{"formula": "Ge4S2SeTe", "sg": "I-4m2", "xc": "DFT-LDA", "computed energy band gap [eV]": 0.00}
{"formula": "w-BN", "sg": "P63mc", "case": "-1.2% biaxial strain in the (0001) plane", "xc": "revPBE+D3", "lowest zone-center optical phonon frequency (negative if imaginary) [1/cm]": 491.2}
{"formula": "Ru2Mg3", "sg": "P4_132", "case": "-0.5% biaxial strain in the (001) plane", "xc": "DFT (PBE)", "crystal density [g/cm3]": 5.467, "mean nearest-neighbour distance [angstrom]": 2.703, "min. Ru–1NN distance [angstrom]": 2.543, "distance from ruthenium to the furthest atom in its first coordination sphere [angstrom]": 2.976, "ε_zz (z normal to the (001) plane) [%]": 0.517}
{"formula": "NiCoFe2", "sg": "P4/mmm", "xc": "DFT (PBEsol)", "remark": "doubtful: it includes the strain energy of another functional's geometry", "E_f [eV atom⁻¹]": 0.03}
{"formula": "L12 NiAu3", "xc": "DFT (PBEsol)", "remark": "doubtful", "density of states N(E) averaged over approximately E_F ± 0.2 eV [states/eV per atom]": 0.614}
{"formula": "InAlAsBi", "sg": "Pmm2", "case": "on the lattice of InAlAsSb", "xc": "DFT (PBE)", "lowest zone-center optical phonon frequency (negative if imaginary) [1/cm]": 27.70}
{"formula": "ordered Hg0.5Zn0.5S", "sg": "R3m", "xc": "DFT-LDA", "remark": "without LO-TO splitting", "top zone-centre optical mode [1/cm]": 336}
{"formula": "Ta4InAlC2", "sg": "P-6m2", "xc": "PET-OMat-S (machine-learned potential)", "remark": "without LO-TO splitting", "top zone-centre optical mode [1/cm]": 662}
{"formula": "alpha-silicon nitride", "case": "-0.5% uniaxial strain along [0001]", "xc": "HSE06@PBE", "computed smallest direct gap [eV]": 6.129, "experimental value": "unstrained Si3N4 (P31c): optical gap = 5.6 eV (powder, diffuse reflectance edge)"}
{"formula": "Cu2EuP4", "sg": "Fddd", "xc": "PBE+U", "net spin moment [μB/atom]": 1.00}
{"formula": "Sc2TaNbN4", "sg": "P3m1", "case": "+2.4% biaxial strain in the (11-20) plane", "xc": "DFT (PBE)", "density of states N(E) averaged over approximately E_F ± 0.4 eV [states/eV per atom]": 0.142, "average in-plane stress (tensile positive) [GPa]": 12.30}
{"formula": "platinum disulfide", "sg": "P-3m1", "xc": "r²SCAN+rVV10", "remark": "doubtful: it relaxed to a cell whose proportions differ from the given one's by over 8%", "lowest zone-center optical phonon frequency (negative if imaginary) [1/cm]": 304.4}
{"formula": "24R-silicon carbide", "sg": "R3m", "case": "at 4 GPa", "xc": "DFT (PBE)", "average volume per atom [Å3/atom]": 10.3, "experimental value": "SiC (24-layer polytype, R3m) at ambient pressure: volume = 10.37 Å³/atom (diffraction)"}
{"formula": "ordered Ta0.25Nb0.75P", "sg": "C2", "case": "+1.5% biaxial strain in the (001) plane", "xc": "PET-OMat-S (machine-learned potential)", "lowest zone-center optical phonon frequency (negative if imaginary) [1/cm]": 129.3}
{"formula": "NiPd2Co", "sg": "Cmmm", "xc": "EAM (force field)", "bulk modulus [GPa]": 174}
{"formula": "Al3RuGd", "sg": "Pm-3m", "xc": "PBE+U", "lattice parameter along the a axis [angstrom]": 6.472}
{"formula": "LiNiLa", "sg": "P-62m", "case": "-1.2% uniaxial strain along [0001]", "xc": "r2SCAN meta-GGA", "computed energy band gap [eV]": 0.00}
{"formula": "Hf2Sn2S7Se", "sg": "Cm", "case": "+3% uniaxial strain along [001], other dimensions held", "xc": "HSE06 hybrid DFT", "computed smallest direct gap [eV]": 0.756}
{"formula": "ordered Cd0.5Zn0.5S", "sg": "P6_3mc", "case": "+1% biaxial strain in the (10-10) plane", "xc": "DFT (PBEsol)", "computed smallest direct gap [eV]": 1.194}
{"formula": "TiCu2Ni", "sg": "F-43m", "case": "on the lattice of AgCu2Ti", "xc": "DFT (PBEsol)", "net spin moment [μB/atom]": 0.00}
{"formula": "Sn2Cu5Pd", "sg": "Pm", "case": "+0.5% uniaxial strain along [100]", "xc": "r2SCAN meta-GGA", "density of states N(E) averaged over approximately E_F ± 0.2 eV [states/eV per atom]": 0.289, "elastic strain energy [meV/atom]": 0.143, "uniaxial stress (tension positive) [GPa]": 0.537}
{"formula": "Zr2HfSiN4", "sg": "Pmm2", "xc": "HSE06 hybrid DFT", "computed energy band gap [eV]": 0.00}
{"formula": "barium disilicide", "sg": "P6/mmm", "xc": "DFT (PBE)", "density of states N(E) averaged over approximately E_F ± 0.2 eV [states/eV per atom]": 0.639, "VRH shear modulus G [GPa]": 19.18, "Hill-averaged Young's modulus [GPa]": 50.73, "C11 [GPa]": 62.93, "C12 [GPa]": 49.60, "C13 [GPa]": 28.40}
{"formula": "AuPd", "sg": "R-3m", "case": "-0.5% biaxial strain in the (0001) plane", "xc": "DFT (PBEsol)", "lattice parameter along the a axis [angstrom]": 2.803, "c-axis length [angstrom]": 13.79, "crystal density [g/cm3]": 16.10, "mean nearest-neighbour distance [angstrom]": 2.803, "min. Au–1NN distance [angstrom]": 2.803, "distance from gold to the furthest atom in its first coordination sphere [angstrom]": 2.812}